At the M05-2X level, K3Na6SbAs2O12 [I222] (on the lattice of Rb3Na6SbAs2O12) shows a calculated minimum direct band gap of 7.979 eV. At the DD-r2SCANH level, In2PbCl2Br2 [C2/m] (+2.4% biaxial strain in the (001) plane, other dimensions held) shows a calculated minimum direct band gap of 3.245 eV. At the mBJ level, KH$_{2}$PO$_{3}$Se [Cm, No. 8] (under +2.4% shear between [100] and [010]) shows a calculated minimum direct band gap of 5.947 eV. At the MGGAC level, Ba$_{3}$W$_{2}$O$_{9}$ (barium tungsten oxide) [R-3m, No. 166] (under 3 GPa) shows a calculated minimum direct band gap of 3.421 eV. At the HSE06 level, Sc$_{2}$GaAlN$_{4}$ (scandium gallium aluminum nitride) [I-4, No. 82] (+1.5% axial strain in the [110] direction) shows a calculated minimum direct band gap of 4.185 eV. At the HSE06 level, monoclinic AlNbO4 [C2/m] (+1.5% shear strain between [100] and [010]) shows a calculated minimum direct band gap of 5.473 eV, an energy difference ΔE with respect to the unstrained lattice of 0.542 meV per atom and a shear stress component of 0.992 GPa. At the N12-SX level, tetragonal WO$_{3}$ [P4/nmm, No. 129] shows a calculated minimum direct band gap of 1.998 eV. In the lab, WO3 (P21/c) shows a smallest direct gap of 3.5 eV (direct optical gap, photoelectrochemical). According to HISS, C$_{10}$H$_{8}$N$_{6}$ [P2$_{1}$, No. 4] has a calculated minimum direct band gap of 5.304 eV. According to TASK, Ca$_{3}$Nb$_{2}$O$_{8}$ (calcium niobium oxide) [R-3m, No. 166] has a calculated minimum direct band gap of 6.006 eV. At the HSE06 level, BiSbOTe2 [Cmc21] shows a calculated minimum direct band gap of 0.780 eV. According to DD-r2SCANH, KTl$_{2}$TaSe$_{4}$ (potassium thallium tantalum selenide) [I-42m, No. 121] (lattice parameters set to RbTl$_{2}$TaSe$_{4}$ values) has a calculated minimum direct band gap of 3.240 eV. According to PBEsol, CaO (calcium oxide) [Pm-3m, No. 221] (under 6 GPa) has a calculated minimum direct band gap of 2.945 eV. As measured, CaO (phase not stated) at ambient pressure has a smallest direct gap of 6.93 eV (85 K, from exciton states). According to SCAN, AlCl₆Fr₂K [Fm-3m] has a calculated minimum direct band gap of 5.377 eV. According to r²SCAN, Pb$_{3}$ZnS$_{4}$ (lead zinc sulfide) [P-43m, No. 215] has a calculated minimum direct band gap of 1.504 eV. At the HSE06+D3 level, SrAl$_{2}$SnO$_{6}$ (strontium aluminum tin oxide) [P-3m1, No. 164] shows a calculated minimum direct band gap of 2.903 eV, a Hill-averaged shear modulus G$_{H}$ of 58.48 GPa, an E$_{VRH}$ of 156.4 GPa, a c$_{11}$ of 188.1 GPa, a c$_{12}$ of 111.4 GPa and a c$_{13}$ of 155.2 GPa. According to RS-DDH, BaSrPb2Se4 [P2/m] has a calculated minimum direct band gap of 2.116 eV. According to GLLB-SC, AgCN [R3m] (-1% biaxial strain in the (11-20) plane) has a calculated minimum direct band gap of 6.401 eV. According to HSE06, BaTiS$_{4}$ (barium titanium sulfide) [C2/c, No. 15] (+2% (100) biaxial strain, out-of-plane dimension fixed) has a calculated minimum direct band gap of 2.453 eV. At the MN15 level, LuSeO$_{3}$F [P-1, No. 2] shows a calculated minimum direct band gap of 7.314 eV and a median optical excitation energy of 12.93 eV. At the PBE0@PBE level, Li$_{4}$NCl [R-3m, No. 166] (+1.5% isotropic strain within the (10-10) plane) shows a calculated minimum direct band gap of 3.678 eV. According to HSE06, BaCaMg$_{4}$P$_{4}$ (barium calcium magnesium phosphide) [Cmmm, No. 65] has a calculated minimum direct band gap of 1.704 eV. At the r2SCAN+D3(BJ) level, stannite Cu2CdGeSe4 [I-42m] shows a calculated minimum direct band gap of 0.182 eV. Measurements on it find a band gap of 1.29 eV (α, stannite type). According to rev-vdW-DF2, ZrMo$_{2}$O$_{8}$ (zirconium molybdenum oxide) [P-3m1, No. 164] has a calculated minimum direct band gap of 3.188 eV. At the HSE06 level, In$_{3}$Ga$_{4}$AlAs$_{8}$ (indium gallium aluminum arsenide) [Pm, No. 6] shows a calculated minimum direct band gap of 0.708 eV. At the HSE06 level, Zn$_{8}$SSe$_{7}$ [P3m1, No. 156] shows a calculated minimum direct band gap of 2.427 eV and a directionally averaged hole effective mass (harmonic mean) of 0.385 mₑ. At the GW (G0W0@PBE) level, ScGa$_{2}$AlN$_{4}$ (scandium gallium aluminum nitride) [Pm, No. 6] shows a calculated minimum direct band gap of 3.916 eV. At the HSE06 level, AgAlSe$_{2}$ (silver aluminum selenide) [P3m1, No. 156] shows a calculated minimum direct band gap of 2.038 eV and a directionally averaged hole effective mass (harmonic mean) of 0.496 mₑ. As measured, AgAlSe2 (I-42d) has a band gap of 2.55 eV. At the MS2 level, KNaLiAu₃P₂ [#160] shows a calculated minimum direct band gap of 0.469 eV. At the HSE06 level, InCuTiCl$_{6}$ (indium copper titanium chloride) [P312, No. 149] (+0.75% isotropic strain within the (0001) plane) shows a calculated minimum direct band gap of 1.575 eV. At the HLE16 level, Cd5Hg2Te7 [R3m] (+1.5% biaxial strain in the (0001) plane) shows a calculated minimum direct band gap of 0.666 eV. According to HSE06, LiZrIrSi (lithium zirconium iridium silicide) [F-43m, No. 216] has a calculated minimum direct band gap of 2.805 eV, a directionally averaged hole effective mass (harmonic mean) of 0.607 mₑ, a Hill-averaged shear modulus G$_{H}$ of 86.60 GPa, an E$_{VRH}$ of 223.2 GPa, a c$_{11}$ of 259.1 GPa and a c$_{12}$ of 134.6 GPa. According to RS-DDH, GeAt$_{2}$ [P6$_{3}$mc, No. 186] has a calculated minimum direct band gap of 1.752 eV.